Simulation summary

Formula & Symmetry & System & Theory & Result & expt. \\
\hline
FeNiB & #46 & - & LDA & electronic DOS in a window of about ±0.2 eV centered on the Fermi energy 0.781 states/eV per atom; spin polarization near E$_{F}$ -40.72 %; largest local magnetic moment (spin contribution) 2.050 μ_B & - \\
CrNiB$_{8}$ & #12 & - & LDA & electronic DOS in a window of about ±0.2 eV centered on the Fermi energy 0.455 states/eV per atom; largest local magnetic moment (spin contribution) 0.000 μ_B & - \\
Mo2ReS5Se & - & sheet, -1% uniaxial strain along a shortest lattice vector & WC & electronic DOS in a window of about ±0.2 eV centered on the Fermi energy 0.497 states/eV per atom & - \\
Pt$_{2}$Al$_{3}$ & #164 & - & revPBE & electronic DOS in a window of about ±0.2 eV centered on the Fermi energy 0.175 states/eV per atom & - \\
VSSe & #187 & +1% (0001) biaxial strain & PBE+D3(BJ) & electronic DOS in a window of about ±0.2 eV centered on the Fermi energy 0.462 states/eV per atom; spin polarization near E$_{F}$ -33.81 %; largest local magnetic moment (spin contribution) 0.801 μ_B; E$_{strain}$ 1.813 meV/atom; mean in-plane stress σ$_{∥}$ (positive = tensile) 1.907 GPa & - \\
CaF2-type CoSi$_{2}$ & - & - & PBE & electronic DOS in a window of about ±0.2 eV centered on the Fermi energy 0.350 states/eV per atom; average Fermi velocity 7.377 10⁵ m/s & - \\
Bh CoPt & - & at 4 GPa & rSCAN & electronic DOS in a window of about ±0.2 eV centered on the Fermi energy 0.839 states/eV per atom; average Fermi velocity 4.292 10⁵ m/s; spin polarization near E$_{F}$ -63.95 %; largest local magnetic moment (spin contribution) 2.050 μ_B & CoPt (P4/mmm): ordered moment 1.7 μB (for Co, on a powder) \\
PdTe$_{2}$ & #164 & +1.2% (0001) biaxial strain & PBE & electronic DOS in a window of about ±0.2 eV centered on the Fermi energy 0.478 states/eV per atom; average Fermi velocity 6.091 10⁵ m/s; E$_{strain}$ 2.654 meV/atom; mean in-plane stress σ$_{∥}$ (positive = tensile) 1.339 GPa & - \\
Pd$_{3}$IrPt$_{2}$Ge$_{3}$ & #6 & - & r2SCAN+rVV10 & electronic DOS in a window of about ±0.2 eV centered on the Fermi energy 0.289 states/eV per atom & - \\
PdCoOSe & #160 & - & PBE & electronic DOS in a window of about ±0.2 eV centered on the Fermi energy 0.701 states/eV per atom; average Fermi velocity 1.924 10⁵ m/s & - \\
RuMoN$_{2}$ & #166 & - & PBEsol & electronic DOS in a window of about ±0.2 eV centered on the Fermi energy 0.673 states/eV per atom; average Fermi velocity 4.746 10⁵ m/s & - \\
WVS4 & P-6m2 & - & WC & electronic DOS in a window of about ±0.2 eV centered on the Fermi energy 0.380 states/eV per atom; spin polarization near E$_{F}$ -28.18 %; largest local magnetic moment (spin contribution) 0.550 μ_B & - \\